DFT results

- Ti3Se5Te in R3: r2SCAN+D3(BJ) density of states within about 0.2 eV of the Fermi energy 0.281 states/eV per atom
- trigonal GeO6PbTe in P312: HSE06 calculated energy gap 3.64 eV
- tetragonal FeSc4 in I4/m, ε_[001] = +3%, uniaxial: PBEsol calculated energy gap 0.00 eV
- ZnSnO3 in Amm2: LDA average electron effective mass 0.22 m₀
- orthorhombic Br4CdNa2 in Cmmm, ε_[001] = -2.25%, uniaxial: SevenNet-l3i5 (machine-learned potential) volume per atom 30.6 Å³/atom
- minrecordite (C2CaO6Zn): PBEsol softest optical mode frequency at q = 0 (negative if unstable) 130.0 cm^-1, relative permittivity εr (electronic contribution, averaged over directions) 3.123, mean long-wavelength refractive index 1.767, optical anisotropy Δn (ne − no) -0.223; vs measured: refractive index 1.75 (minrecordite, at 589 nm, in the basal plane)
- orthorhombic LaSc2Si4 in Immm, -1% biaxial strain parallel to (001): MACE-MPA-0 (machine-learned potential) volume per atom 19.3 Å³/atom
- full-Heusler Fe2SiTi: HSE06 calculated direct band gap 2.108 eV; vs measured: Fe2SiTi (full Heusler L2_1, Fm-3m): band gap 0.4 eV (film, 300 K, optical absorption)
- tetragonal AgGe2Ti in P4/nmm: r²SCAN elastic modulus C33 155.8 GPa, elastic modulus C44 59.80 GPa, ν_VRH 0.286, longitudinal sound speed in the polycrystalline material 5.027 km s⁻¹, transverse sound velocity vt of the polycrystalline aggregate 2.750 km s⁻¹, Debye temperature from elastic constants 358.2 K
- tetragonal Al2CoCuRu2Ti2 in P-4m2, ordering with P-4m2 symmetry, 67% of pairs unlike: HSE06 calculated energy gap 0.00 eV
- rhombohedral ordered AlAs0.4Sb0.6 in R-3m, ε_[0001] = +2%, uniaxial: TM calculated energy gap 0.00 eV
- orthorhombic In7Pb5 in Pmm2: HSE06 (remark: doubtful: it includes the strain energy of another functional's geometry) enthalpy of formation 0.00 eV per atom
- trigonal Ag8CuSn3 in P3m1: r²SCAN (remark: doubtful) density of states within about 0.4 eV of the Fermi energy 0.347 states/eV per atom
- O3-NaCoO2 in R-3m: LDA (remark: doubtful: it includes the strain energy of another functional's geometry) enthalpy of formation -1.59 eV per atom
- PtTe2 in Pnma: SCAN (remark: doubtful: it includes the strain energy of another functional's geometry) E − E_1T 65.06 meV/atom
- orthorhombic Al3CuNi4 in Pmmm: PBEsol (remark: doubtful: it relaxed to a cell whose proportions differ from the given one's by over 8%; without LO-TO splitting) highest-frequency Γ mode without LO–TO splitting 374 cm^-1